First-principles data

formula; symmetry; system; measured; method; remark; calculated electronic band gap [eV]
KSe2Tl; I4/mcm; -; -; HSE12s+SOC; -; 1.90
Mo6Nb2W3; C2/m; (110) facet, 8.8 Å thick layer; -; LDA; -; 0.00
L21 InMnNi2; -; -; -; AM05; -; 0.00
BaCuSe2; P4/nmm; -; -; HSE; -; 0.00
O10SeSn2Te; C2; -; -; B3PW91; -; 3.42
C4Ca2Fe3Mn; C2; -; -; GGA-PBEsol; -; 0.00
PdS; P63/mmc; (11-20) facet, 10.8 Å thick layer; bulk PdS (P42/m): band gap = 1.6 eV; r²SCAN; -; 0.00
Pd2Sc2Sn; P4/mbm; (100) facet, 3.7 Å thick layer; -; HSE; -; 0.00
Hg2Mg3STe4; Cm; -; -; LAK; -; 0.80
CuScY; I4mm; -; -; r2SCAN+D3(BJ)-ATM; -; 0.00
Co2Pd3Mn4; C2/m; -; -; GGA-PBEsol; -; 0.00
Hf2CoNi6; C2/m; -; -; HISS; -; 0.00
BiIn2Ti5; I4/mmm; -; -; r2SCAN+rVV10; -; 0.00
scheelite-type LuVO4; I41/a; (101) surface, 4.5 Å film; bulk LuVO4 (I41/amd): band gap = 3.76 eV (optical absorption); HSE12s; -; 5.49
PdAgSn2; -; (11-20) film, about 10 Å thick, with Sb for the outermost Sn; -; r²SCAN; -; 0.00
Cl2Se2Zr; C2/m; -; -; r2SCAN+D3(BJ); -; 1.12
Ni8Ta5; R-3m; -; -; optB88-vdW; -; 0.00
IrSi; P21/c; (100) facet, 8.4 Å thick layer; -; r²SCAN; -; 0.00
Ge3Mo4V; I4/mcm; -; -; HSE; -; 0.00
SrCa2Zn2Si2; R-3m; (11-20) surface, 6.3 Å film; -; HSE12s; -; 0.00
B2Ba2MgS6; C2/m; (100) facet, 14.9 Å thick layer; -; r²SCAN; -; 1.96
Ag2CuSe4Sn; I-4; (100) facet, 14.7 Å thick layer; -; HSEsol; -; 0.00
SnGeBi2Se5; Cm; (010) surface, 5.8 Å film; -; r²SCAN; -; 1.51
La3In2Ga2; C2/m; (001) surface, 7.8 Å film; -; HSE; -; 0.00
Cd6SSe4Te; C2; -; -; HSE; -; 1.46
BaBi2In4; P42/mnm; (001) facet, 8.0 Å thick layer; -; r²SCAN; -; 0.00
InPd2Sr; P63/mmc; (11-20) facet, 9.2 Å thick layer; -; GGA-PBEsol; -; 0.00
K2NiF4-type Ca2O4Si; -; (001) facet, 11.6 Å thick layer; -; GGA-PBEsol; -; 3.24
CdPb2STe2; P-3m1; -; -; r²SCAN; -; 0.57
Co3Fe2Pd2; C2/m; -; -; HISS; doubtful: it relaxed to a cell whose proportions differ from the given one's by over 8%; 0.00
Au3BiMg2; P4/mmm; (101) facet, 9.5 Å thick layer; -; HSE; -; 0.00
AuNb5; Cmmm; (100) facet, 4.6 Å thick layer; -; GGA-PBEsol; -; 0.00